(110) Ba₄CaAg surface in #123, 11.6 Å thick | HISS | density of states within about 0.2 eV of the Fermi level 1.086 states/eV per atom
Zr₄PtGa in #97, Zr-site Y, site fraction 1/16 | r²SCAN | density of states within about 0.4 eV of the Fermi level 1.017 states/eV per atom
SrPt₄B in #191, neutral vacancy on the Pt sublattice (6-fold site), relative to the pure elements, supercell of 36 atoms | r2SCAN+SOC | defect formation energy 0.7 eV
(010) Mg₂Cd₃S₂Se₃ surface in #8, 4.2 Å thick | HSE06 | mean distance to the nearest neighbour 2.456 Å | distance between the film's outermost nuclei 2.848 Å | shortest distance between two atoms 2.360 Å
SnSi₇C₈ in #5, neutral C interstitial, 48 atoms per supercell | GW (G0W0 from r2SCAN) (remark: doubtful) | theoretical widest gap near the Fermi level 0.809 eV
Ta₂NbIr in #131, neutral vacancy on the Ir sublattice, 32 atoms per supercell | r2SCAN+SOC | density of states within about 0.4 eV of the Fermi level 0.669 states/eV per atom
Cr₂₃C₆ in #225, Cr-site Cd (4-fold site), site fraction 1/23 | LDA (remark: doubtful: it includes the strain energy of another functional's geometry) | substitution energy 1.8 eV
Ba₃In₂Bi₄, (010)-cut slab, ~7 Å thick, indexed on the ordered crystal's axes, outermost In replaced by Tl | rMS-RPBEl | work function 3.1 eV
UO2F2, H substituting for F in a sheet, 1 in 14 | PBEsol | ionization potential 8.8 eV
In₄AlP₄Sb in #8, neutral vacancy on the In sublattice (site 2 of 4), relative to the pure elements, supercell of 30 atoms | LDA (remark: doubtful: it includes the strain energy of another functional's geometry) | defect formation energy 4.0 eV
Co2Ni7 in P-31m | MACE-MPA-0 (machine-learned potential) | shear modulus (Hill average) 102.5 GPa | Young's modulus (Hill average) 265.3 GPa | elastic constant C11 375.2 GPa | elastic constant C12 146.5 GPa | elastic constant C13 121.9 GPa | elastic constant C33 397.4 GPa
(001) Au₈Zn₂Sn surface in #12, 12.8 Å thick | r²SCAN | work function 4.8 eV
spinel Mg₂VO₄ | LDA | density of states within about 0.4 eV of the Fermi level 0.378 states/eV per atom | spin polarisation near the Fermi level 97.54 % | largest spin moment on one atom 0.925 μB
GaAl₄P₂As₃ in #160 | rMGGAC | theoretical band gap 2.0 eV
CoNi5 in P2/m, (001) surface, 12.0 Å film | PBEsol | density of states within about 0.2 eV of the Fermi level 1.439 states/eV per atom | spin polarisation near the Fermi level -76.77 % | largest spin moment on one atom 1.741 μB
Fe2Pt4Ni5 in C2/m, neutral Pt vacancy (next to 1 Fe, 7 Ni and 4 Pt), 33-atom cell | PBEsol | mean outward shift of the defect site's first shell of neighbours -0.053 Å | largest shift of a host atom 0.136 Å
AlP3 in R-3m, (10-11) surface, 10.2 Å film | rev-vdW-DF2 | electron affinity 4.3 eV
(010) BiMnSe₃ surface in #11, 5.5 Å thick | r²SCAN | work function 5.2 eV
Co₃PdN in #221 | HSE06 | density of states within about 0.4 eV of the Fermi level 0.163 states/eV per atom | spin polarisation near the Fermi level -69.79 % | largest spin moment on one atom 2.032 μB [measured: Co3PdN (Pm-3m): ordered moment 1.2 μB (film, for Co, magnetometry)]
CoNi₃Si₄ in #146, neutral antisite Si on the Ni sublattice, 32 atoms per supercell | r²SCAN | mean outward shift of the defect site's first shell of neighbours 0.032 Å | largest shift of a host atom 0.249 Å
YPt2Ge2 in P4/nmm, neutral C interstitial, 30-atom cell, from the pure elements | vdW-DF3-opt2 (remark: doubtful: it includes the strain energy of another functional's geometry) | defect formation energy 2.5 eV
Sr₄SnSiO₈ in #22 | rigid-ion Morse (force field) | transverse speed of sound in a polycrystal 2.129 km/s | elastic Debye temperature 276.5 K
(110) full-Heusler TiPd₂Sn surface, 6.8 Å thick | r2SCAN+D3(BJ) | density of states within about 0.2 eV of the Fermi level 0.886 states/eV per atom
TiAlN₂ in #122 | HISS+SOC | density of states within about 0.4 eV of the Fermi level 0.364 states/eV per atom